Computed values

Task: estimate the r²SCAN result for In3Al2Ga2N2As5 [Cm].
Answer: mean distance from the N site to its 4 nearest neighbours 2.169 Å

Task: estimate the MACE-MPA-0 (machine-learned potential) result for Sr2AuO2I [R-3m].
Answer: lowest optical phonon at the zone centre (negative if imaginary) 43.03 cm⁻¹

Q: What does PET-OMat-S (machine-learned potential) give for Ge8Si7C [R3m]?
A: The shear modulus (Hill average) is 52.05 GPa, the Young's modulus (Hill average) is 126.8 GPa, the elastic constant C11 is 146.6 GPa, the elastic constant C12 is 41.83 GPa, the elastic constant C13 is 32.28 GPa and the elastic constant C33 is 169.2 GPa.

Q: What does optB88-vdW give for C7H5P [Pc] (at the lattice parameters of C7H5As) (remark: doubtful)?
A: The hole mass (harmonic mean over directions) is 3.914 m_e.

Task: estimate the PBE0 result for LiAgIn2Se4 [I-4] (+2% biaxial (100) strain at constant perpendicular cell length).
Answer: calculated band gap 2.34 eV

Q: What does r²SCAN give for Ca3Cd [Cmcm] (at the lattice parameters of Ca3Zn)?
A: The density of states within about 0.2 eV of the Fermi level is 1.024 states/eV per atom.

Q: What does SevenNet-0 (machine-learned potential) give for NpF4 [I41/amd] (remark: doubtful: it relaxed to a cell whose proportions differ from the given one's by over 8%)?
A: The formation energy is -3.35 eV/atom.

Task: estimate the r²SCAN result for Mn6SSe4Te [P3m1].
Answer: net magnetic moment 2.50 μB/atom

Q: What does HISS give for Mg3ZnHf4Co6 [Pm]?
A: The calculated band gap is 0.00 eV.

Q: What does r²SCAN give for Zn3P2O8 [P-1] ([010] axis strained uniaxially by -1.5%)?
A: The volume is 11.1 Å³/atom.
Experimentally, unstrained Zn3P2O8 (C2/c) has a volume of 12.80 Å³/atom (diffraction).

Q: What does HSE03 give for LiCu3ZrTe4 [P-43m] (under +1.2% shear between [001] and [110])?
A: The calculated band gap is 1.98 eV.

Task: estimate the GGA-PBEsol result for MgPbHg6Se8 [Pm] (at the lattice parameters of CdPbHg6Se8) (remark: doubtful: the gap is so narrow that the bands may be crossed or inverted).
Answer: calculated band gap 0.09 eV

Task: estimate the PET-OMat-S (machine-learned potential) result for Sr2CoPd3Al4 [P-4m2].
Answer: volume 19.8 Å³/atom

Q: What does HSE give for SnCdSeTe [R3m]?
A: The density of states within about 0.2 eV of the Fermi level is 0.053 states/eV per atom.

Q: What does HSE give for TiSnPtS6 [P3m1] (+0.8% (0001) biaxial strain)?
A: The calculated band gap is 0.95 eV.

Task: estimate the N12 result for Ga4SbAs3 [Cm] ([001] axis strained uniaxially by +1.5%).
Answer: volume 24.2 Å³/atom

Task: estimate the PET-OMat-S (machine-learned potential) result for Rb4Mg2SnSi [Amm2].
Answer: formation energy -0.04 eV/atom

Task: estimate the HSE06+D3 result for SiH4 [I-43m] (-2.4% biaxial (111) strain at constant perpendicular cell length) (remark: doubtful).
Answer: hole mass (harmonic mean over directions) 1.347 m_e

Task: estimate the revTPSS result for InGa3PNAs2 [Pmm2].
Answer: calculated band gap 0.00 eV

Q: What does HSE give for LiVPtZn [F-43m]?
A: The volume is 13.3 Å³/atom.

Task: estimate the MACE-MPA-0 (machine-learned potential) result for GeSn6C [R3m].
Answer: elastic constant C44 10.31 GPa, Poisson's ratio (Hill average) 0.392, Vickers hardness (empirical estimate) 1.670 GPa, longitudinal speed of sound in a polycrystal 3.330 km/s, transverse speed of sound in a polycrystal 1.405 km/s and elastic Debye temperature 153.0 K

Task: estimate the CHGNet 0.3.0 (machine-learned potential) result for ZnMn2CrO6 [R3] (+1.5% biaxial strain in the (0001) plane).
Answer: volume 10.6 Å³/atom

Q: What does GGA-PBEsol give for L12 MnPt3 [Pm-3m] (AFM ↑↑↓↓) (remark: doubtful)?
A: The energy relative to the parallel start is 11.00 meV per Mn atom.

Q: What does r²SCAN give for NaLaSn2O6 [P4/mmm]?
A: The lattice constant a is 4.025 Å, the lattice constant c is 8.162 Å, the density is 6.220 g/cm³ and the mean distance to the nearest neighbour is 2.175 Å.

Task: estimate the LDA result for C2H4N2Te2 [P21/c] (on the lattice of C2H4N2Se2) (remark: doubtful).
Answer: hole mass (harmonic mean over directions) 0.754 m_e

Task: estimate the MACE-MPA-0 (machine-learned potential) result for TaFe4Au [F-43m].
Answer: volume 13.3 Å³/atom

Q: What does GGA-PBEsol give for Sc2Ni9Ga [P4/mmm] (-2.4% (001) biaxial strain)?
A: The volume is 11.6 Å³/atom.

Task: estimate the SG4 result for VCrIr10 [Imm2].
Answer: density of states within about 0.4 eV of the Fermi level 0.859 states/eV per atom

Task: estimate the r²SCAN result for Ta4Re [I4/m].
Answer: density of states within about 0.2 eV of the Fermi level 0.768 states/eV per atom

Task: estimate the GGA-PBEsol result for Mg2ZrSnO6 [R3].
Answer: mean electron effective mass 0.46 m_e

Task: estimate the r²SCAN result for TiNb3C3 [R3m].
Answer: formation energy -0.71 eV/atom

Task: estimate the LAK result for ZnS [P3m1].
Answer: calculated band gap 3.11 eV
Experiment gives ZnS (phase not stated) a band gap of 3.66 eV (direct, bulk).